DFT results

chalcopyrite LiInS2 in I-42d; PBE; computed minimum vertical gap between the valence and conduction bands 2.15 eV; vs expt.: LiInS2 (Pna21): band gap = 3.56 eV (295 K, optical transmittance)
Rb2AlS2I in C2/m; HSEsol; computed minimum vertical gap between the valence and conduction bands 4.21 eV; ρ 2.66 g cm⁻³; decomposition energy ΔEd (compound minus competing phases) 52 meV/atom
NiS2 in Pnnm; HSE06+D3; computed minimum vertical gap between the valence and conduction bands 2.02 eV; ρ 4.42 g cm⁻³; vs expt.: NiS2 (Pa-3): density = 4.435 g/cm³ (300 K)
Na2HgO2 in I4/mmm; HSE06; computed minimum vertical gap between the valence and conduction bands 2.99 eV
LiCo2CrO4 in P2/c; r²SCAN+U; computed minimum vertical gap between the valence and conduction bands 2.78 eV
ThOs2Sn in Fm-3m; HSE06; computed minimum vertical gap between the valence and conduction bands 0.47 eV
NiRuF6 in R-3; HSE06; computed minimum vertical gap between the valence and conduction bands 2.46 eV
Cs2LiAuS2 in Cccm; HSE06; computed minimum vertical gap between the valence and conduction bands 3.23 eV
TlPrHgTe3 in P63mc; HSE06 (remark: 4f levels left out); computed minimum vertical gap between the valence and conduction bands 1.17 eV
Rb2AgTaS4 in Fddd; HSE06; computed minimum vertical gap between the valence and conduction bands 3.51 eV
cubic inverse perovskite Ba3SbN; HSE06; computed minimum vertical gap between the valence and conduction bands 0.49 eV
NaInTe2 in I4/mcm; HSE06; computed minimum vertical gap between the valence and conduction bands 1.56 eV
Li2MgFeH6 in P-3m1; HSE06; computed minimum vertical gap between the valence and conduction bands 3.49 eV
ε-FeO(OH) in Pmn21; HSE06; computed minimum vertical gap between the valence and conduction bands 3.27 eV; ρ 4.44 g cm⁻³; vs expt.: FeO(OH) (α, goethite, Pnma): density = 4.26 g/cm³
ScInF6 in Fm-3m; r²SCAN0; computed minimum vertical gap between the valence and conduction bands 9.79 eV; ρ 3.39 g cm⁻³; decomposition energy ΔEd (compound minus competing phases) 2 meV/atom
Co3O(PO4)2(OH) in P1; r²SCAN+U; computed minimum vertical gap between the valence and conduction bands 1.71 eV